r2SCAN+D3(BJ) predicts that tetragonal Cd1 Li1 Na1 O4 Ti1 in I-4, tetragonal ((001) plane strained biaxially by -1.5%) has a calculated band gap of 3.40 eV.
LDA (VWN) predicts that rhombohedral Ca1 Cl1 In1 S1 in R3m, rhombohedral has a calculated band gap of 2.17 eV.
In experiments on unstrained PtAl (cubic chiral B20 (FeSi type), P213), the band gap is 0 eV (metallic, no gap). hybrid DFT (HSE06) predicts that B20 PtAl in P2_13, cubic ((111) plane strained biaxially by +1.6%) has a calculated band gap of 0.00 eV.
Experimentally, unstrained CdS (phase not stated) has a band gap of 2.42 eV (direct, bulk). GW (G₀W₀@r2SCAN) predicts that rock-salt CdS (+1% [110] uniaxial strain) has a calculated band gap of 1.18 eV.
optB86b-vdW gives PbBiVO5 in P-1 (-1.5% uniaxial strain along [001], other dimensions held) a calculated band gap of 2.78 eV.
DD-RSH-CAM predicts that orthorhombic P4 Se3 in Pnma, orthorhombic has a calculated band gap of 2.82 eV.
hybrid DFT (HSE06) predicts that tetragonal F4 Nb1 in I4/mmm, tetragonal (+2% uniaxial deformation along [100], cell otherwise fixed) has a calculated band gap of 0.00 eV.
DFT (r2SCAN) predicts that trigonal Al1 In1 N3 Sc1 in P3m1, trigonal ((0001) plane strained biaxially by +2%) has a calculated band gap of 2.11 eV.